r2SCAN meta-GGA gives CuAl2-type iron hemiboride a density of states N(E) averaged over approximately EF ± 0.4 eV of 0.460 states/eV per atom, a spin polarization ratio near the Fermi energy of -44.67 % and a maximum local spin moment of 2.491 μB. In experiments on it, the ordered moment is 1.9 μB (tetragonal CuAl2-type, for Fe).

SCAN+rVV10 gives TaNb2W2Mo in Amm2 a theoretical band gap Eg of 0.00 eV.

r2SCAN meta-GGA predicts that PdPtGe in P3m1 has a density of states N(E) averaged over approximately EF ± 0.2 eV of 0.280 states/eV per atom.

vdW-DF-cx predicts that a Pb-for-Al substitution (PbAl) in rhombohedral lanthanum aluminium oxide (25% Pb) (remark: doubtful: the moment doesn't fit the electron count, so bands are partly filled on this k-mesh) has a total spin moment per cell of 0.533 μB and a maximum local spin moment of 0.135 μB.

MGGAC predicts that a neutral vacant Se site (VSe) in Ta2InSe2S2 in Cm (35-atom cell) has a density of states N(E) averaged over approximately EF ± 0.4 eV of 0.402 states/eV per atom.

r2SCAN+rVV10 predicts that an Au3O4(001) slab in P2_1/c (8.1 Å film) has a density of states N(E) averaged over approximately EF ± 0.2 eV of 0.859 states/eV per atom.

HSE06 hybrid DFT predicts that Ba3Sc2Cu2O5S2 in I4/mmm has a theoretical widest band gap in the vicinity of the Fermi level of 2.979 eV and a theoretical occupied-unoccupied gap of 2.979 eV. Experiment gives Ba3Sc2Cu2O5S2 (I4/mmm) a band gap of 3.24 eV (powder, diffuse reflectance).

DFT (PBEsol) predicts that PtCoGe in P3m1 has a cell length a of 4.039 Å and a cell parameter along the c axis of 5.703 Å.

r2SCAN meta-GGA predicts that Sn substituting for Bi in MgCu4Bi in F-43m (1 in 4) (remark: doubtful) has a substitution energy E_sub of -0.76 eV.

r2SCAN meta-GGA predicts that Pb substituting for Ga (site 2 of 2) in MnGa2O4 in I-4 (1 in 10) has a substitution energy E_sub of 3.42 eV.

r2SCAN+rVV10 gives a Co5Cu2(11-20) slab in R-3m (6.2 Å film) a magnetic moment of 1.34 Bohr magnetons per atom.

DFT (PBEsol) gives the (110) surface of Y2CoAl in P4/mmm (9.6 Å film) a γ_surf of 1.32 J m-2.

DFT (PBEsol) predicts that the (110) surface of ScPtSn in F-43m (4.5 Å film) has a γ_surf of 1.38 J m-2.

AM05 predicts that Cu4ZnCdSi2S4Se4 in P1 (remark: doubtful: it includes the strain energy of another functional's geometry) has an E_f of -0.43 eV/atom.

r2SCAN+D3(BJ) predicts that a LaTaN2O(010) slab in Pmc2_1 (11.3 Å film) has an E_vac − E_VBM of 5.10 eV.

AM05 gives a Sr3Cu2Ge3(001) slab in Cmcm (7.9 Å film) a work function φ of 3.19 eV.

HSE06 hybrid DFT predicts that Ca6HfSe5S3 in Fmm2 has a cell volume per atom of 26.2 Å³ per atom.

r2SCAN+D3(BJ) predicts that Cl substituting for O (3-fold site) in orthorhombic CuGeO3 in Pmma (1 in 24) (remark: not the ground state) has a theoretical widest band gap in the vicinity of the Fermi level of 0.917 eV and a theoretical occupied-unoccupied gap of 0.000 eV. Measurements on undoped CuGeO3 (Pmma) find an optical gap of 3.5 eV (roughly, at an unstated temperature, from the absorption edge).

DFT (PBEsol) gives a neutral vacant C site (VC) (next to 3 Mo and 3 Ti) in Ti2ZrMoC4 in R3m (32-atom cell, from the pure elements) an E_f of -0.12 eV.

r2SCAN meta-GGA gives a neutral In antisite on the Au site (InAu) in Sr2IrAuIn4 in Amm2 (32-atom cell, from the pure elements) an E_f of 0.90 eV.

DFT-LDA predicts that a NbNi2(110) slab in Cmcm (7.7 Å film) has a work function φ of 3.64 eV.

rev-vdW-DF2 predicts that a Mo-for-Pb substitution (MoPb) in rock-salt lead monoselenide (1 in 16) (remark: doubtful: the moment doesn't fit the electron count, so bands are partly filled on this k-mesh) has a total spin moment per cell of 3.002 μB and a maximum local spin moment of 2.357 μB.

r2SCAN+SOC gives HfW3C4 in C2/m a density of states N(E) averaged over approximately EF ± 0.2 eV of 0.322 states/eV per atom.

PET-MAD-S 1.6 (machine-learned potential) predicts that Rh substituting for In in orthorhombic LaInO3 in Pnma (1 in 8) has a substitution energy E_sub of 2.12 eV.

r2SCAN+D3(BJ)-ATM predicts that a Zn-for-Al substitution (ZnAl) in Zr3AlC2 MAX phase in P6_3/mmc (1 in 6) has a substitution energy E_sub of 0.76 eV.

AM05 predicts that ordered FeSi0.75Ge1.25 in C2 (remark: doubtful: it includes the strain energy of another functional's geometry) has an alloy formation enthalpy from the P42/mnm parent compounds FeGe2 and FeSi2 of 16.43 meV atom⁻¹.

HSE06 hybrid DFT predicts that a Mg2YAs2(10-11) slab in P-3m1 (13.1 Å film) has a work function φ of 2.33 eV.

HISS gives a (11-20) slab of GdCuO2 (about 7 Å thick (on the ordered crystal's own axes), with Ga for the outermost Gd) a magnetic moment of 0.88 Bohr magnetons per atom.

DD-RSH-CAM gives LiTl2SbCl6 in C2/m a theoretical widest band gap in the vicinity of the Fermi level of 4.716 eV and a theoretical occupied-unoccupied gap of 4.716 eV.

HSE06 hybrid DFT predicts that a Li-for-Zn substitution (LiZn) in LaZnSi in P-6m2 (1 in 8) has a substitution energy E_sub of 0.62 eV.

DFT (PBEsol) gives neutral B in an interstitial position (B_i) in Hf2MoRu in P4/mmm (32-atom cell, from the pure elements) an E_f of 0.27 eV.

HISS gives a rubidium calcium trifluoride(100) slab in P4/mbm (12.5 Å film) a theoretical minimum direct energy gap of 8.583 eV. Experiment gives bulk RbCaF3 (Pm-3m) a band gap of 10.9 eV.